Calculated properties

Calculations on hexagonal TaB2 with r2SCAN meta-GGA yield a volume of 9.1 A^3/atom. In the lab, it shows a volume of 8.90 Å³/atom (diffraction).

With revPBE, we obtain for a 2D sheet of ordered Sn0.5Ge0.5Se a theoretical VBM–CBM gap of 0.95 eV.

Calculations on LaAlO3 in P3m1 with GGA-PBE yield a formation energy from the elements of -2.73 eV/atom. As measured, La2Al2O6 (R-3c) has a formation enthalpy of -3588 kJ/mol (298 K).

With GGA-PBEsol, we obtain for tetragonal Ca2CuNiO6 in P4/mmm a N(E) within ~0.2 eV of EF of 0.875 states/eV per atom, a spin polarisation near the Fermi level of -54.27 % and a largest single-site spin moment (m_max) of 0.272 μB.

With GGA-PBE, we obtain for tetragonal ordered Zr0.5Ti0.5N in P4/mmm (+3% strain applied along the [001] axis) a mean transverse strain ε_trans of -0.511 %.

With GGA-PBE, we obtain for orthorhombic Co3NiSi8 in Cmmm (+1.6% equibiaxial strain in (001)) a N(E) within ~0.4 eV of EF of 0.270 states/eV per atom.

With GGA-PBEsol, we obtain for MAX-phase Ti2GaC (+1.8% shear deformation between [0001] and [11-20]) a N(E) within ~0.2 eV of EF of 0.332 states/eV per atom, a ΔE vs. the undeformed cell of 1.529 meV/atom and a shear stress σs of 2.046 GPa.

Calculations on rhombohedral PbZnS2 in R3m with GGA-PBE yield a formation energy from the elements of -0.53 eV/atom.

Calculations on orthorhombic Ba2SrHfTi2O9 in Cmmm (biaxially strained by +2% in the (001) plane, cell otherwise fixed) with r2SCAN meta-GGA (remark: doubtful) yield a ΔE vs. the undeformed cell of 12.59 meV/atom.

With GGA-PBE, we obtain for monoclinic InAl2AsP2 in Cm a formation energy from the elements of -0.48 eV/atom.

Calculations on hexagonal PtSn (-0.5% strain applied along the [0001] axis) with r2SCAN meta-GGA yield a volume of 20.3 A^3/atom. In experiments on unstrained PtSn (P63/mmc), the volume is 19.78 Å³/atom (diffraction).

Calculations on rhombohedral In2Ga2P3As in R3m with HSE06 hybrid DFT yield a theoretical direct band gap of 1.064 eV.

With r2SCAN meta-GGA, we obtain for orthorhombic RbAgCrO3 in Pnma a largest single-site spin moment (m_max) of 1.990 μB.

With GGA-PBEsol, we obtain for tetragonal W2CuAl5 in P4/mmm (+1.6% strain applied along the [100] axis) a N(E) within ~0.2 eV of EF of 0.127 states/eV per atom, a ΔE vs. the undeformed cell of 1.846 meV/atom and an axial stress under uniaxial loading (tensile positive) of 2.764 GPa.

With GGA-PBE, we obtain for monoclinic Ba2SrTi3O9 in Pm (biaxially strained by +1.6% in the (001) plane, cell otherwise fixed) an effective mass of electrons of 0.94 m₀.

With PET-MAD-S 1.6 (machine-learned potential), we obtain for rhombohedral ordered Sc0.5Ga0.5N in R-3m (-1% equibiaxial strain in (0001)) a volume of 10.2 A^3/atom.